DFT results

compound; space group; system; experiment; theory; remark; ε_s
CaSiTeO6; P-6c2; +3% uniaxial strain along [0001]; -; PBEsol; -; 9.9
wurtzite-stannite Ag₂ZnSiS₄; -; (001) biaxial strain, ε = -1%; -; r2SCAN; -; 8.4
In2GaAl3N6; P31m; -; -; r2SCAN; -; 9.7
SnHf₂SiO₈; Immm, #71; -; -; PBEsol; -; 21.3
brownmillerite Sr₂In₂O₅; Ima2, #46; +1.6% axial strain along [100] at fixed cross-section; -; r2SCAN; -; 14.0
zirconium titanate (ZrTiO₄); I4₁md, #109; -; ZrTiO4 (disordered (high-temperature form), Pbcn): static permittivity = 42.4 (ceramic, at 8.3 GHz, 94% dense, quenched, cation-disordered); PBEsol; doubtful: two programs disagree under PBEsol; 355.9
CsIrTe₂; R3̄m, #166; ε_[0001] = +1.5%, uniaxial; -; r2SCAN+D3(BJ)-ATM; doubtful; 13.2
KBeSb; P6̄m2, #187; -; -; PBEsol; doubtful; 10.5
NaSrAlH₆; F4̄3m, #216; [001], [110] shear strain component = +1.5%; -; r2SCAN+D4; -; 10.7
LaZrPO₆; P312, #149; -; -; PBEsol; -; 23.4
post-perovskite magnesium metagermanate; -; (010) biaxial strain, ε = -2%; unstrained MgGeO3 (Pbca): static permittivity = 6.8 (polycrystal, microwave dielectric measurement); PBEsol; -; 16.8
BaRaCaTeO₆; F4̄3m, #216; -; -; r2SCAN; -; 16.3
NaInSiO₄; I4̄, #82; -; -; PBEsol; -; 6.0
HgMg₄Se₄Te; Imm2, #44; -; -; PBEsol; doubtful; 9.7
Mg₂Zn₃Te₅; I4̄m2, #119; -; -; PBEsol; -; 10.0
BeLiVO4; I-4; +2.25% biaxial strain in the (100) plane, other dimensions held; -; PBEsol; -; 8.2
Ba₄MgSe₅; R3̄m, #166; -; -; PBEsol; -; 16.2
Li₂CdGeBr₆; R3, #146; -; -; r2SCAN; -; 23.5
Ba₂Sn₃O₈; C2/m, #12; -; -; r2SCAN+D3(BJ)-ATM; -; 9.8
InGa₃P₄; Pmm2, #25; -; -; r2SCAN; -; 11.8
Li₂MgZnSb₂; P4̄m2, #115; -; -; SOGGA; doubtful; 17.7
SrGaAlTe₂S₂; Pnc2, #30; -; -; PBEsol; -; 13.9
rocksalt strontium monoxide; Fm3̄m, #225; -; static permittivity = 13.3 (cubic); PBEsol; -; 19.8
CaO₃; Aea2, #41; -; -; r2SCAN; -; 8.8
CsNaPbF₆; P312, #149; -; -; r2SCAN; -; 4.9
RbK2ReO4; I-4; at 15 GPa; -; PBEsol; -; 6.4
BeHgZnTe₃; Imm2, #44; -; -; PBEsol; doubtful; 14.2
wurtzite cadmium(II) selenide; -; ε_[112̄0] = -1.5%, uniaxial; unstrained CdSe (P63mc): static permittivity = 10 (300 K); r2SCAN; doubtful; 9.8
SiO2; I-4; -; SiO2 (amorphous): static permittivity = 3.9 (298 K); r2SCAN; -; 3.6
chalcopyrite silver aluminum disulfide; -; ε_[001] = +2%, uniaxial; -; r2SCAN; -; 7.6
Mg₆NPSb₂; Fm3̄m, #225; -; -; PBEsol; doubtful; 50.7
2H-YCuO2; P63/mmc; -1% biaxial strain in the (0001) plane; -; r2SCAN; -; 10.0